Crystal  Space group  System  Functional  Remark  Total magnetic moment per atom [Bohr magnetons per atom]  measured
MnPt2Pd6  C2/m  -  HISS  not the ground state  0.85  -
Ba1 F6 Mo1  -  (11-20) film, approximately 11 Å thick, indexed in the ordered unit cell, with Br on the outermost F sites  HISS  -  0.25  -
Fe3 Sn1  Pm3̄m  -  r2SCAN  -  1.98  Fe3 Sn1 (P63/mmc): net moment = 1.7 μB/atom (at 2 K, by SQUID magnetometry, on a single crystal)
Ni (nickel)  Fm3̄m  (111) facet, 10.0 Å slab  PBEsol  -  0.64  -
Al3 Co2  R3̄m  (101̄1) facet, 4.7 Å slab  LDA  -  0.41  -
Er1 Pt1  Pnma  -  WC  -  1.26  -
Co1 Ga4 Sc5  P4/mmm  (110) facet, 9.1 Å slab  PBEsol  -  0.01  -
Hf1 Se5 Te1 V1 Zr1  P1  -  rVV10  -  0.14  -